How well do first-principles methods describe C6H14N8O2 (C2/c)?

Volume
- calculated, r2SCAN+rVV10: 8.62 Å³/atom
- expt.: 9.36 Å³/atom (294 K, diffraction)